Simulation summary

| compound | space group | case | method | result | measured |
|---|---|---|---|---|---|
| YV3O6 | #146 | - | PET-OMat-S (machine-learned potential) | softest optical mode frequency at q = 0 (negative if unstable) 159.5 cm⁻¹ | - |
| Co2NiSn2S2 | C2/m | - | MACE-MPA-0 (machine-learned potential) | softest optical mode frequency at q = 0 (negative if unstable) 64.15 cm⁻¹ | - |
| RuAuAg2 | #25 | - | PET-OMat-S (machine-learned potential) | softest optical mode frequency at q = 0 (negative if unstable) 62.03 cm⁻¹ | - |
| W4Ag | #87 | - | EAM (force field) | softest optical mode frequency at q = 0 (negative if unstable) 121.8 cm⁻¹ | - |
| LiAgS | #216 | - | MS2 | softest optical mode frequency at q = 0 (negative if unstable) 147.2 cm⁻¹ | - |
| CsSr2AsCl2 | #187 | - | MACE-MPA-0 (machine-learned potential) | softest optical mode frequency at q = 0 (negative if unstable) 24.61 cm⁻¹ | - |
| tungsten(IV) telluride (WTe2) | - | two-dimensional structure | WC | softest optical mode frequency at q = 0 (negative if unstable) 121.1 cm⁻¹ | - |
| Li4Rh2MgPb | #160 | - | MACE-MPA-0 (machine-learned potential) | softest optical mode frequency at q = 0 (negative if unstable) 57.72 cm⁻¹ | - |
| InGaS2 | P-3m1 | - | PBE+D3(BJ) | softest optical mode frequency at q = 0 (negative if unstable) 21.67 cm⁻¹ | - |
| copper tantalum selenide (Cu3TaSe4) | #215 | - | DFT (PBEsol) | softest optical mode frequency at q = 0 (negative if unstable) 71.03 cm⁻¹; ε_∞ (isotropic average) 7.426; long-wavelength refractive index n_∞ averaged over polarisation directions 2.725; Δn (n_e − n_o) 0.000 | - |
| HfV2WN2 | #99 | - | PET-OMat-S (machine-learned potential) | softest optical mode frequency at q = 0 (negative if unstable) 99.21 cm⁻¹ | - |
| TiW | #65 | -1% biaxial strain in the (001) plane | EAM (force field) | softest optical mode frequency at q = 0 (negative if unstable) 100.7 cm⁻¹ | - |
| iridium monosilicide (IrSi) | #198 | - | DFT (PBE) | softest optical mode frequency at q = 0 (negative if unstable) 111.6 cm⁻¹ | - |
| MnP-type nickel monosilicide | #62 | +3% biaxial strain in the (001) plane, other dimensions held | PET-OMat-S (machine-learned potential) | softest optical mode frequency at q = 0 (negative if unstable) 136.2 cm⁻¹ | - |
| AlIn3O6 | #6 | - | SevenNet-l3i5 (machine-learned potential) | softest optical mode frequency at q = 0 (negative if unstable) 56.03 cm⁻¹ | - |
| GaAlO3 | #161 | - | DFT (PBE) | softest optical mode frequency at q = 0 (negative if unstable) 180.8 cm⁻¹ | - |
| rock salt carborundum | #225 | +3.6% uniaxial strain along [111], other dimensions held | DFT (PBEsol) | softest optical mode frequency at q = 0 (negative if unstable) 375.8 cm⁻¹ | - |
| KLaHf2O6 | Amm2 | - | MACE-MPA-0 (machine-learned potential) | softest optical mode frequency at q = 0 (negative if unstable) -30.91 cm⁻¹ | - |
| rhombohedral tungsten(IV) sulfide | - | -0.8% uniaxial strain along [11-20] | PBE+D3(BJ) | softest optical mode frequency at q = 0 (negative if unstable) 295.8 cm⁻¹; ε_∞ (isotropic average) 11.74; long-wavelength refractive index n_∞ averaged over polarisation directions 3.426 | unstrained WS2 (3R, R3m): electronic permittivity 19 (in the basal plane, 298 K, derived from reflectance at 0.83 um); unstrained WS2 (layered, uniaxial, P63/mmc): refractive index 2.44 (at 1550 nm, along c, spectroscopic ellipsometry) |
| NaLiSiH6 | #216 | +1% uniaxial strain along [111], other dimensions held | PBEsol+D3(BJ) | softest optical mode frequency at q = 0 (negative if unstable) -194.1 cm⁻¹ | - |
| Hf3ZrO8 | #111 | -3.6% biaxial strain in the (001) plane, other dimensions held | DFT (PBEsol) | softest optical mode frequency at q = 0 (negative if unstable) 109.6 cm⁻¹ | - |
| La2SbF2Cl | P4mm | - | PET-MAD-S 1.6 (machine-learned potential) | softest optical mode frequency at q = 0 (negative if unstable) 57.73 cm⁻¹ | - |
| Al3As2Bi | P3m1 | - | DFT (PBE) | softest optical mode frequency at q = 0 (negative if unstable) 42.71 cm⁻¹ | - |
| potassium hexafluorobromate(V) (KBrF6) | #148 | - | DFT (PBEsol) | softest optical mode frequency at q = 0 (negative if unstable) 51.68 cm⁻¹ | - |
| Ca3SeTe2 | P-6m2 | - | DFT (PBE) | softest optical mode frequency at q = 0 (negative if unstable) 54.82 cm⁻¹ | - |
| InAl5P6 | #8 | - | GFN1-xTB (tight binding) | softest optical mode frequency at q = 0 (negative if unstable) 52.65 cm⁻¹ | - |
| Cd7Pb | #123 | - | PET-OMat-S (machine-learned potential) | softest optical mode frequency at q = 0 (negative if unstable) 24.96 cm⁻¹ | - |
| InAlN2 | #156 | +1% biaxial strain in the (0001) plane | r2SCAN+D3(BJ) | softest optical mode frequency at q = 0 (negative if unstable) 153.3 cm⁻¹; ε_∞ (isotropic average) 5.591; long-wavelength refractive index n_∞ averaged over polarisation directions 2.364 | - |
| Ga3AlAs2P2 | #8 | - | DFT (PBEsol) | softest optical mode frequency at q = 0 (negative if unstable) 63.88 cm⁻¹ | - |
| zirconium(IV) molybdate (ZrMo2O8) | #164 | -0.75% biaxial strain in the (0001) plane | PBE+D3(BJ) | softest optical mode frequency at q = 0 (negative if unstable) 26.26 cm⁻¹; ε_∞ (isotropic average) 3.990; long-wavelength refractive index n_∞ averaged over polarisation directions 1.998; Δn (n_e − n_o) -0.167 | - |
| nickelous chloride (NiCl2) | - | two-dimensional structure, +2.4% biaxial strain in its plane | PET-OMat-S (machine-learned potential) | softest optical mode frequency at q = 0 (negative if unstable) 153.2 cm⁻¹ | - |
| wurtzite InN | P63mc | - | PET-MAD-S 1.6+D3(BJ) (machine-learned potential) | softest optical mode frequency at q = 0 (negative if unstable) 87.36 cm⁻¹ | - |